Compound  Space group  Theory  G [GPa]  E [GPa]  ν  Calculated density [g/cm³]  Incompressibility K [GPa]  Universal anisotropy index (5G_V/GR + KV/KR − 6)  experiment
Ba3Ge2N2  P21/m  r2SCAN+rVV10  24.1  61.7  0.28  5.43  46.3  0.53  -
Ag3AuTe2  P-1  r2SCAN+rVV10  13.3  35.2  0.33  9.24  22.3  4.9  Ag3AuTe2 (cubic petzite, I4132): bulk modulus 52 GPa (powder, high-pressure XRD); Ag3AuTe2 (I4132): density 8.85 g/cm³
A15 V3Sb  Pm-3n  r2SCAN  86.3  225  0.30  7.73  188  0.40  -
Rh2CuAl8  C2/m  r2SCAN  47.0  126  0.34  4.91  130  1.3  -
Er2YbS4  Pnma, #62  r2SCAN  38.5  98.1  0.27  6.66  72.5  0.50  -
Zr4CoAg  P4/mmm, #123  r2SCAN  52.5  136  0.30  7.36  111  0.55  -
Rb2LaNb2O7Cl  P4/mmm, #123  r2SCAN  31.4  80.4  0.28  4.69  57.5  3.8  -
C18H8CuF4N2O4  P-1, #2  r2SCAN+rVV10  5.2  14.2  0.37  2.03  15.0  6.2  -
LaRhPdIn  P-3m1, #164  r2SCAN  28.4  76.4  0.34  8.90  80.1  0.26  -
Pt4CuGa  C2/m, #12  r2SCAN  67.7  185  0.37  17.6  232  0.72  -
Ba4TiRu3O12  R-3m, #166  r2SCAN  57.9  152  0.31  6.71  133  0.86  -
C14H12N4O3  P-1, #2  r2SCAN+rVV10  4.8  13.0  0.35  1.57  13.8  5.5  -